First-principles data

With revPBE0, we obtain for trigonal Pb3Mg3SSe5 (space group P3m1) (shear strain of +3% between the [0001] and [1-100] directions) a computed direct gap Eg,dir of 2.056 eV.

With MACE-MPA-0 (machine-learned potential), we obtain for cubic Ba2CaUO6 (space group Fm-3m) an E_f of -3.26 eV per atom. When Ba2CaUO6 (perovskite type) is measured, the formation enthalpy is -3295.8 kJ/mol (298.15 K, solution calorimetry).

Calculations on trigonal In2Se (space group P-3m1) with MACE-MPA-0 (machine-learned potential) yield a compression modulus of 21 GPa.

With HSE, we obtain for monoclinic PtZrTiSe6 (space group Cm) (same cell size and shape as HfZrTiSe6) a computed direct gap Eg,dir of 1.078 eV.

Calculations on trigonal SrPbTeO6 (space group P312) with mTASK (remark: doubtful) yield a hole effective mass (harmonic mean over directions) of 5.566 m_0.

Calculations on tetragonal ZrS (space group P4/nmm) ((110) in-plane biaxial strain of +1.5%) with r²SCAN yield a DOS near EF (about ±0.2 eV) of 0.667 states/eV per atom, a Fermi-surface average of vF of 4.592 10⁵ m/s, an elastic strain energy of 6.710 meV atom⁻¹ and a mean in-plane stress σ∥ (positive = tensile) of 3.814 GPa.

With GGA-PBEsol, we obtain for orthorhombic Ti2BN (space group Cmcm) (+1.5% uniaxial deformation along [010]) a computed band-gap energy of 0.00 eV.

Calculations on tetragonal Ca5Au4Mg (space group P4/mmm) (+2.4% uniaxial deformation along [001]) with HSE yield a DOS near EF (about ±0.2 eV) of 0.479 states/eV per atom.

With MACE-MPA-0 (machine-learned potential), we obtain for cubic perovskite PbVO3 an average volume per atom of 12.4 Å³ per atom. When PbVO3 (P4mm) is measured, the volume is 13.53 Å³/atom (300 K, diffraction).

Calculations on Pb5MgSe3Te3 (space group P3m1) with MACE-MPA-0 (machine-learned potential) yield a Hill shear modulus of 19.50 GPa, a VRH-averaged elastic modulus E of 50.78 GPa, an elastic tensor component C11 of 62.35 GPa, an elastic tensor component C12 of 30.38 GPa, an elastic tensor component C13 of 33.70 GPa and an elastic tensor component C33 of 65.78 GPa.

With DFT-LDA, we obtain for beta-Al2TiO5 (space group Cmcm) a hole effective mass (harmonic mean over directions) of 1.024 m_0.

Calculations on NaNbO3 (space group Pm-3m) (at 4 GPa) with PET-OMat-S+D3(BJ) (machine-learned potential) (remark: without LO-TO splitting) yield a top zone-centre optical mode of 559 cm^-1.

With r²SCAN, we obtain for CdAlPS (space group R3m) a hole effective mass (harmonic mean over directions) of 0.375 m_0, a Hill shear modulus of 33.05 GPa, a VRH-averaged elastic modulus E of 86.51 GPa, an elastic tensor component C11 of 123.1 GPa and an elastic tensor component C12 of 49.29 GPa.

With r²SCAN, we obtain for orthorhombic AlMo5W3 (space group Imm2) an average volume per atom of 15.6 Å³ per atom.

Calculations on trigonal BaMg2P2O8 (space group P-3) with GGA-PBEsol yield an E_f of -2.81 eV per atom.

With GGA-PBEsol, we obtain for tetragonal ordered Hf0.5Zr0.5PtPd2 (space group P4/mmm) ((110) in-plane biaxial strain of +1.6%) (remark: doubtful: the average over energy may be far from the value at the Fermi level itself, and can even change the other way) a DOS near EF (about ±0.2 eV) of 0.264 states/eV per atom.

With HSE, we obtain for rhombohedral Rb3SbF6 (space group R3) ((0001) in-plane biaxial strain of +2%) an average volume per atom of 21.9 Å³ per atom.

Calculations on CaLa3Pt2Si2 (space group P-1) with r²SCAN yield an E_f of -0.97 eV per atom.

Calculations on orthorhombic RbMg3CdP3 (space group Pmm2) with PET-OMat-S (machine-learned potential) yield an average volume per atom of 24.9 Å³ per atom.

Calculations on triclinic C10H6Te2 (space group P-1) with DFT-LDA yield a computed direct gap Eg,dir of 2.165 eV.

Calculations on rhombohedral SrTl2MoWO8 (space group R3m) with r²SCAN yield a hole effective mass (harmonic mean over directions) of 1.195 m_0.

With PBE+U, we obtain for orthorhombic CaInNiO4 (space group P212121) a unit cell dimension a of 5.886 Å, a lattice constant b of 6.576 Å and a unit cell dimension c of 9.842 Å.

Calculations on orthorhombic ordered Ba0.25Ca0.75O (space group Cmmm) (at 1.5 gigapascals) with HSE yield an average volume per atom of 15.5 Å³ per atom.

Calculations on LaYO3 (space group Imma) with r²SCAN yield an average volume per atom of 15.5 Å³ per atom.

Calculations on LaIrSi2 (space group Cmcm) with r²SCAN yield an E_f of -1.01 eV per atom.

Calculations on V3Ni (space group Pm-3n) (-3% uniaxial strain along [111]) with r²SCAN yield a unit cell dimension a of 4.627 Å, a density ρ of 7.098 g/cc, an average nearest-neighbor distance ⟨dNN⟩ of 2.375 Å, a shortest bond length from Ni to its first coordination sphere of 2.561 Å, a longest Ni bond length in the first coordination shell of 2.612 Å and a mean strain normal to the load axis of 1.028 %. Experiment gives unstrained V3Ni (Cr3Si type, Pm-3n) a = 4.7 Å.

With PET-MAD-S 1.6 (machine-learned potential), we obtain for hexagonal BaNiO3 (space group P63mc) ((0001) in-plane biaxial strain of +0.75%) (remark: doubtful) an average volume per atom of 13.4 Å³ per atom. In experiments on unstrained BaNiO3 (P63mc), the volume is 13.20 Å³/atom (diffraction).

Calculations on orthorhombic Mo2TiVSe8 (space group Pmm2) with HSE12s yield a net spin moment of 0.08 μB/atom.

With GGA-PBEsol, we obtain for trigonal W2Ru (space group P-3m1) an average volume per atom of 15.1 Å³ per atom.

With optB88-vdW, we obtain for O (space group I4/mmm) a DOS near EF (about ±0.2 eV) of 0.422 states/eV per atom and a Fermi-surface average of vF of 5.190 10⁵ m/s.

With r²SCAN, we obtain for tetragonal IrPd2 (space group I4/mmm) (at 8 gigapascals) a DOS near EF (about ±0.2 eV) of 1.646 states/eV per atom and a Fermi-surface average of vF of 3.430 10⁵ m/s.

With GGA-PBEsol, we obtain for monoclinic Na5HF4 (space group C2/m) ((010) in-plane biaxial strain of +1%) an elastic strain energy of 0.391 meV atom⁻¹ and a mean in-plane stress σ∥ (positive = tensile) of 0.874 GPa.